According to PET-OMat-S (machine-learned potential), PtGe in P2_13, #198 has a volume of 17 Å^3/atom. As measured, PtGe (Pnma) has a volume of 16.08 Å³/atom (diffraction). At the GGA-PBE level, MoHfN2 in P-6m2, #187 ((0001) biaxial strain, ε = -1%) shows a volume of 11 Å^3/atom. According to rev-vdW-DF2, W2SeTe3 in P3m1, #156 has a bulk modulus of 42 GPa. According to GGA-PBE, CdZnSSe in Pmm2 (-1.6% uniaxial strain along [001]) (remark: doubtful) has a static dielectric constant ε0 of 11. According to GGA-PBE, NbGaPb2O6 in P4/mmm, #123 ((100) biaxial strain, ε∥ = +1%, ε⊥ = 0) (remark: doubtful) has a CBM effective mass of 0.41 m0. At the GGA-PBE level, YGe2NbO8 in I-4, #82 (remark: doubtful: it includes the strain energy of another functional's geometry) shows a formation enthalpy of -2.2 eV/atom. At the GGA-PBEsol level, TiTaRu2 in P4/mmm shows a crystal density of 12.12 g cm⁻³, a mean nearest-neighbour (NN) spacing of 2.658 Å, a unit-cell edge length a of 3.063 Å, a c-axis lattice parameter of 6.295 Å and a mean distance d_avg of the 14 nearest atoms from the Ta site of 2.877 Å. At the GGA-PBEsol level, GaIn3P4 in Pmm2, #25 shows a harmonic average of the effective mass of holes over crystal directions of 0.138 m0. According to PBE+SOC, VInC2 in P3m1, #156 (P3m1 ordering, 50% unlike pairs) (remark: doubtful: a label or description may not fit the structure that was computed) has a calculated energy gap of 0.0 eV. At the DFT-LDA level, FeYO3 in R-3c, #167 shows a formation enthalpy of -2.8 eV/atom. At the MACE-MPA-0+D3(BJ) (machine-learned potential) level, a sheet of GaTe shows an average in-plane Young's modulus Y2D of 53.10 N/m. According to GGA-PBE, NbSSe in P-3m1, #164 has an electronic density of states near the Fermi level (within about 0.2 eV) of 0.888 states/eV per atom. At the r2SCAN meta-GGA level, V2HfTa2C5 in Immm (-1.6% biaxial strain in the (010) plane) shows a unit-cell edge length a of 3.056 Å, a b lattice parameter of 4.437 Å, a c-axis lattice parameter of 15.20 Å, a crystal density of 11.32 g cm⁻³, a mean nearest-neighbour (NN) spacing of 2.121 Å and a shortest Ta–X distance (X in the first shell) of 2.143 Å. According to GGA-PBE, Ga2CS in R3m, #160 has a harmonic average of the effective mass of holes over crystal directions of 0.285 m0. According to PBE+D3(BJ), NbCl2Br2 in Cm, #8 (at a pressure of 1.5 GPa) has a longest Br bond length in the first coordination shell of 2.663 Å and a relative volume change of -7.094 %. According to PET-OMat-S (machine-learned potential), TiHfPb2S6 in Amm2, #38 has a wavenumber of the lowest-lying optical phonon at the Brillouin zone centre (negative if imaginary) of -29.25 1/cm. At the PBEsol+SOC level, a sheet of GeSb2Te4 (remark: doubtful) shows a work function φ of 4.5 eV. According to r2SCAN meta-GGA, NiFeMnO4 in Imma, #74 has a magnetic moment per atom of 0.1 Bohr magnetons per atom. At the HSE06@PBE level, a sheet of ZrNCl shows a calculated Eg^dir of 3.145 eV. At the GGA-PBEsol level, wurtzite BeO ((0001) biaxial strain, ε = +0.5%) shows a strain-induced change in total energy of 0.477 meV per atom and an average of the two in-plane principal stresses (tension taken as positive) of 2.598 GPa. According to GW (G0W0 from PBE), TiHfO4 in I-4m2, #119 has a calculated energy gap of 4.0 eV. In the lab, TiHfO4 (orthorhombic, Pbcn) shows an optical gap of 3.42 eV (film, annealed, indirect allowed transition, XPS Hf:Ti 0.38:0.62, optical absorption). At the PET-OMAD-S (machine-learned potential) level, rock-salt YS in Fm-3m, #225 (at a pressure of 6 GPa) shows a volume of 19 Å^3/atom. In the lab, YS (Fm-3m) at ambient pressure shows a volume of 20.65 Å³/atom (diffraction). According to MACE-MPA-0 (machine-learned potential), Hf3GeO8 in Pm-3m, #221 has a formation enthalpy of -3.0 eV/atom. According to PBE+D3(BJ), ReNbS2Te2 in Pm, #6 has a formation enthalpy of -0.5 eV/atom.